Computed values

1. Sn3SiC2 (space group P3m1), -2.4% biaxial strain in the (0001) plane: DFT-LDA DOS within ~0.2 eV of E$_{F}$ 0.261 states/eV per atom
2. ordered Hf$_{0.5}$Zr$_{0.5}$ (space group P-6m2, hexagonal): DFT-LDA DOS within ~0.2 eV of E$_{F}$ 0.907 states/eV per atom, mean carrier speed at the Fermi energy 3.035 10⁵ m/s
3. calcium lanthanum cadmium selenide (CaLa$_{4}$CdSe$_{8}$) (space group I-4, tetragonal): PW91 calculated minimum direct band gap 1.269 eV
4. PdNiSi2 (space group Pmc21), -0.8% uniaxial strain along [100]: DFT (PBEsol) DOS within ~0.2 eV of E$_{F}$ 0.280 states/eV per atom, applied uniaxial stress (σ > 0 for tension) -0.773 GPa
5. Na2CuSi2O6 (space group P21/c), on the lattice of Na2CuC2O6: DFT (PBE) nearest-neighbor distance averaged over all atoms 1.781 angstrom, average nearest-neighbor distance at the 3-coordinate Si site 1.650 angstrom
6. SnMg$_{2}$SiO$_{6}$ (space group R3, rhombohedral), +1.5% uniaxial deformation along [0001]: DFT (PBEsol) hole effective mass (harmonic mean over directions) 2.207 m₀, strain energy per atom 1.495 meV atom⁻¹, applied uniaxial stress (σ > 0 for tension) 3.527 GPa
7. GaS2Se2Ta (space group P2/m): DFT (PBEsol) (remark: doubtful: it includes the strain energy of another functional's geometry) E$_{f}$ -0.68 eV/atom
8. tiemannite (HgSe): r2SCAN meta-GGA mass density 7.852 g cm⁻³, nearest-neighbor distance averaged over all atoms 2.678 angstrom, unit cell dimension a 6.184 angstrom, average nearest-neighbor distance at the 4-coordinate Se site 2.678 angstrom; vs measured: density 8.25 g/cm³ (300 K), a = 6.085 Å (tiemannite, synthetic, X-ray diffraction)
9. SnHfO4 (space group P-421m), +3% uniaxial strain along [110]: r2SCAN+rVV10 hole effective mass (harmonic mean over directions) 1.728 m₀
10. lead zirconium oxide (PbZrO$_{3}$) (space group P4mm, tetragonal), biaxially strained by +1% in the (001) plane: DFT (PBEsol) unit cell dimension a 4.159 angstrom, c-axis length 4.213 angstrom, mass density 7.895 g cm⁻³, nearest-neighbor distance averaged over all atoms 2.143 angstrom, smallest first-neighbour distance of zirconium 1.979 angstrom, maximum first-shell bond length around zirconium 2.234 angstrom; vs measured: unstrained PbZrO3 (Pbam): density 8.3 g/cm³
11. La$_{2}$S$_{2}$Te (space group I4/mmm, tetragonal): DFT (PBE) hole effective mass (harmonic mean over directions) 0.358 m₀
12. zinc tin oxide (ZnSnO$_{2}$) (space group P4mm, tetragonal): RPBE+D3 calculated electronic band gap 1.53 eV
13. copper iron phosphide (CuFeP) (space group P-62m, hexagonal), at 4 gigapascals: vdW-DF magnetic moment 0.62 μ_B/atom
14. ZrHf$_{2}$SiO$_{8}$ (space group Pm, monoclinic), same cell size and shape as Hf$_{2}$ZrTiO$_{8}$: DFT (PBEsol) nearest-neighbor distance averaged over all atoms 1.900 angstrom, average nearest-neighbor distance at the 7-coordinate Si site 2.058 angstrom
15. AuBiS2 (space group P3m1), on the lattice of AuBiSe2: PBEsol+D3(BJ) DOS within ~0.2 eV of E$_{F}$ 0.238 states/eV per atom, mean carrier speed at the Fermi energy 3.868 10⁵ m/s
16. body-centered cubic Mo, at 3 gigapascals: DFT (PBE) DOS within ~0.2 eV of E$_{F}$ 0.631 states/eV per atom, mean carrier speed at the Fermi energy 7.895 10⁵ m/s, Drude plasma energy ħω_p averaged over directions 8.655 eV, direction-averaged resistivity scaling figure of merit (ρ$_{0λ}$) 5.995 10⁻¹⁶ Ω m²; vs measured: Mo (Im-3m): product of resistivity and mean free path 7.7 10⁻¹⁶ Ω m² (film, 295 K, by Fuchs' model, Fuchs-Sondheimer fit of resistivity against thickness); Mo (Im-3m) at ambient pressure: plasma energy 7.5 eV